Computed values

| Crystal | Symmetry | System | Functional | Remark | Result | measured |
|---|---|---|---|---|---|---|
| wurtzite CdSe | P63mc | - | r²SCAN | - | directionally averaged hole effective mass (harmonic mean) 0.279 m0 | hole mass 0.6 m_e |
| MnFe₂Pt₂Ni₇ | Pmmm | - | LDA | - | DOS within ~0.4 eV of E_F 0.947 states/eV per atom; spin polarization near the Fermi level -32.01 %; highest spin magnetic moment among all atomic sites 3.327 μ_B | - |
| tetragonal La2CoO4 | I4/mmm | - | MACE-MPA-0 (machine-learned potential) | - | lowest zone-center optical phonon frequency (negative if imaginary) 44.34 cm^-1 | - |
| WSeS | P-6m2 | - | GFN1-xTB (tight binding) | - | volume per atom 17.9 Å3/atom | - |
| orthorhombic MgSiN₂ | - | under biaxial strain of +1% in the (010) plane | PBE | - | volume per atom 11.0 Å3/atom | - |
| TaVO₅ | P2/m | - | HSE06 | - | calculated E_g (direct) 2.662 eV | - |
| InTe | Pnnm | - | PET-MAD-S 1.6 (machine-learned potential) | doubtful: it relaxed to a cell whose proportions differ from the given one's by over 8% | lowest zone-center optical phonon frequency (negative if imaginary) 35.70 cm^-1 | - |
| Mg₃BiPAs₂ | P6̄m2 | - | MACE-MPA-0 (machine-learned potential) | - | bulk modulus B 42 GPa | - |
| CuAu-ordered GaAlN2 | P-4m2 | - | PBE | without LO-TO splitting | maximum zone-center phonon frequency (no LO-TO splitting) 671 cm^-1 | - |
| Ba₄AlFeNb₂O₁₂ | Amm2 | - | PBEsol+U | - | net magnetization 0.25 Bohr magnetons per atom | - |
| CoNi3Si8 | R-3m | +2.25% shear strain between [1-100] and [11-20] | LDA | - | calculated E_gap 0.00 eV | - |
| BiRuO₃ | P4mm | - | PBEsol | - | volume per atom 12.5 Å3/atom | - |
| ScGa₃Al₂N₆ | P3m1 | - | r²SCAN | - | volume per atom 11.5 Å3/atom | - |
| HfZrW₂N₄O₄ | Cm | - | PBE | - | volume per atom 14.0 Å3/atom | - |
| fcc In | - | - | AM05 | - | DOS within ~0.2 eV of E_F 0.453 states/eV per atom; average Fermi velocity 14.65 10⁵ m/s | - |
| KNaCoO₂ | Cccm | - | PBE+U | - | calculated gap between occupied and unoccupied bands at the sampled k-points (may overestimate the band gap, reported as 0 below 0.1 eV) 1.36 eV | - |
| L12 TiCo₃ | Pm3̄m | - | LDA | doubtful | volume per atom 10.7 Å3/atom | volume 11.38 Å³/atom (diffraction) |
| ordered Hg₀.₅Zn₀.₅Se | P6₃mc | - | SevenNet-l3i5+D3(BJ) (machine-learned potential) | - | C44 12.77 GPa; Poisson's ratio from the Hill-averaged bulk and shear moduli 0.373; polycrystalline longitudinal elastic wave velocity v_l 3.259 km/s; isotropic aggregate V_S 1.464 km/s; elastic Debye temperature θ_D 165.9 K | - |
| BaSrZr2O6 | Amm2 | +4.5% shear strain between [010] and [001] | PBE | - | m_e* 0.65 m0 | - |
| Mg₆SSe₄Te | P3m1 | - | PET-OMat-S (machine-learned potential) | - | G_VRH 15.23 GPa; VRH Young's modulus 40.88 GPa; C11 67.70 GPa; C12 32.49 GPa; C13 28.46 GPa; C33 74.52 GPa | - |
| Li4Cl3Br | C2/m | +2.4% biaxial strain in the (010) plane | GW (G0W0@PBE) | - | calculated E_gap 7.75 eV | - |
| ordered In₀.₅Ga₀.₅Se | R3m | +2.4% [112̄0] uniaxial strain | PBE+D3(BJ) | - | a 3.898 Å; c 24.18 Å; mass per unit volume 5.282 g/cm3; mean nearest-neighbor separation 2.569 Å; min. Ga–1NN distance 2.513 Å; d_max from Ga to its first coordination shell 2.617 Å | - |
| PtAs₂ | P3̄m1 | initially C2/m | PBE+D3(BJ) | - | bulk modulus B 106 GPa | PtAs2 (Pa-3): bulk modulus 220 GPa (high-pressure equation of state) |
| WMoS₂Se₂ | P6̄m2 | under biaxial strain of -3% in the (0001) plane | HSE06@PBE | - | calculated E_g (direct) 1.984 eV | WMoS2Se2 (alloy, P63/mmc): optical gap 1.74 eV (nanostructure, UV-Vis absorbance) |
| Li₃Mn₅Tl₄O₁₂ | C2/m | - | r²SCAN | - | highest spin magnetic moment among all atomic sites 4.450 μ_B | - |
| LuOs₂Si₂ | I4/mmm | under biaxial strain of +3% in the (100) plane | r²SCAN | - | c 9.753 Å; mass per unit volume 12.02 g/cm3; mean nearest-neighbor separation 2.524 Å; min. Si–1NN distance 2.373 Å; d_max from Si to its first coordination shell 2.504 Å; out-of-plane strain ε_⊥ for the (100) orientation -2.513 % | unstrained LuOs2Si2 (I4/mmm): a = 4.12, c = 9.573 Å |
| ZrSnS₄ | - | sheet, +2.4% in-plane uniaxial strain perpendicular to the shortest lattice vector, other dimensions fixed | r²SCAN | - | energy relative to the unstrained structure 4.272 meV per atom; uniaxial membrane stress (negative in compression) 1.470 N/m | - |
| ordered Hf₀.₂₅Zr₀.₇₅ | P6₃/mmc | under biaxial strain of +1.6% in the (0001) plane | PW91 | - | DOS within ~0.2 eV of E_F 0.911 states/eV per atom | - |
| stannite Cu2HgSiTe4 | I-42m | - | WC | - | enthalpy of formation -0.01 eV atom⁻¹ | - |
| Ga₃As₂Sb | P2/m | - | LDA (VWN) | - | DOS within ~0.4 eV of E_F 0.509 states/eV per atom | - |
| In8N7As | Cm | +1% biaxial strain in the (100) plane | PBE | - | d_max from As to its first coordination shell 2.592 Å; out-of-plane strain ε_⊥ for the (100) orientation -0.743 % | - |
| CoNi₃Ge₄ | Pm | -3% [001] uniaxial strain | LDA | - | DOS within ~0.2 eV of E_F 0.342 states/eV per atom | - |